Simulation summary

crystal  symmetry  case  expt.  method  remark  result
LuYO3  P6_3cm  -  -  r²SCAN  -  energy gain on self-trapping of an excess electron 0.40 eV; self-trapped electron level depth 1.50 eV; depth of the small electron polaron state localised on lutetium 1.50 eV
Zn4BeS5  I-4m2  (118) surface  -  r²SCAN+rVV10  -  surface energy γ 0.85 J m⁻²
Ta2Nb2Ru(110)  I4/mmm  -  -  r²SCAN  on (110), next to Nb and Ta  dissociative chemisorption energy of H2O with fragments on neighbouring sites at the r²SCAN level -2.83 eV
Ag8Zn4MnSc3F28  Pm  -  -  r²SCAN  the magnetic order is undecided  magnetization M 0.09 μB per atom
In2SiS3  P-1  -  -  derived from HSE06, and from the study of self-trapping (r²SCAN+rVV10, with the carrier's self-interaction removed), with any spin-orbit correction  -  calculated separation of the self-trapped hole level from the CBM (any SOC correction included in the gap) 1.13 eV
Zn3Ta2O8  C2/c  -  -  the study of doping limits (r²SCAN, against HSE06's band edges)  -  n-type doping limit (E_CBM − EF) 0.98 eV; Fermi-level limit for hole doping, measured upward from the top of the valence band 1.66 eV
AcSc11Al12N24  Pm  -  -  r²SCAN  -  magnetization M 0.00 μB per atom
Ba2AuScO4(110)  P4/mmm  -  -  r²SCAN  may be polar  surface energy γ 1.81 J m⁻²
Zn2Si2As3P  C2  -  -  r²SCAN+rVV10  -  crystal density 4.46 g/cc; E_hull (compound itself excluded from the hull) 3 meV atom⁻¹; energy of cohesion 3.51 eV atom⁻¹
orthorhombic bismuth metasilicate(310)  Cmc2_1  -  -  r²SCAN  -  valence band maximum below the vacuum level 6.10 eV
Ag2CdSiTe4  I-42m  -  -  HSE06  -  Nv*K* for holes (HSE06) 0.8; hole mass mh along the lowest-mass direction with the HSE06 hybrid functional 0.39 m₀; largest eigenvalue of the HSE06 hole effective mass tensor 0.52 m₀; smallest HSE06-calculated vertical energy distance from the hole band to the next band near the VB edge 0.09 eV; assured Nv*K* for holes (HSE06) 0.8; assured hole density-of-states effective mass (HSE06) 0.36 m₀
Ba(AsF6)(BF4)  Pnma  (100) surface  -  r²SCAN  -  surface energy γ 0.26 J m⁻²
Hg7As4Br6  Pa-3  spin-restricted  -  r²SCAN+rVV10  -  crystal density 7.58 g/cc; energy of cohesion 1.92 eV atom⁻¹
CuMg2GaS4(120)  Pmn2_1  -  -  r²SCAN+rVV10  -  surface energy γ 0.69 J m⁻²
Ca5ZnO6(101)  C2  -  -  r²SCAN+rVV10  -  surface energy γ 0.87 J m⁻²
Cu2Ga2Se3S  C2  -  -  r²SCAN  -  electronic part of the relative permittivity at the r²SCAN level 8.91
Hf3SiN(130)  Cmcm  -  -  RPBE  -  RPBE-calculated hydrogen adsorption energy ΔE_H* -1.238 eV
W7Mo24Fe(100)  Fm-3m  -  -  r²SCAN  -  surface energy γ 3.56 J m⁻²
Ag2Al2Te3Se  C2  -  -  G0W0 with spin-orbit coupling  -  calculated electronic band gap 2.17 eV
cadmium dihydroxide (Cd(OH)2)  P-3m1  -  Cd(OH)2 (P-3m1): band gap = 4.45 eV (nanostructure, 40 nm, optical absorption)  HSE06  -  calculated electronic band gap 3.43 eV
Pt7Sn(SO4)8  P-1  -  -  HSE06  -  calculated electronic band gap 3.48 eV
ordered YTe0.5Se0.5  R3m  -  -  r²SCAN+rVV10  -  mean atomic volume 26.3 A^3/atom
MgBe2Te3(010)  Cmc2_1  -  -  r²SCAN+rVV10  -  surface energy γ 0.47 J m⁻²
CuBe2GaS4  I-42m  (102) surface  -  r²SCAN  -  valence band maximum below the vacuum level 5.31 eV
MgFeCrO4  Imma  -  -  r²SCAN+U  -  mean atomic volume 10.6 A^3/atom
Ag18Bi5RhSe18  P1  -  -  HSE06  -  calculated electronic band gap 0.30 eV
Zn12Mo11SeO48  C2  -  -  r²SCANh  -  magnetization M 0.00 μB per atom
hatchite (TlAgPbAs2S5)  -  sulfur-site nitrogen (NS)  -  the study of a defect (r²SCAN+rVV10, against HSE06's band edges)  -  defect formation energy E_f (EF at midgap, most favorable chemical potentials) 2.61 eV
Mn3Pd5Sn2  R-3m  -  -  r²SCAN  -  shear modulus μ 31 GPa; E-modulus 86 GPa
α-ThSi2-type calcium disilicide  -  -  CaSi2 (P-3m1): volume = 22.25 Å³/atom (diffraction)  r²SCAN  -  mean atomic volume 20.4 A^3/atom
pentasulfur hexanitride (N6S5)  C2/c  -  -  r²SCAN+rVV10  -  enthalpy of formation 0.64 eV atom⁻¹
antifluorite Mg2Ge  Fm-3m  (110) surface  -  r²SCAN+rVV10  -  surface energy γ 0.96 J m⁻²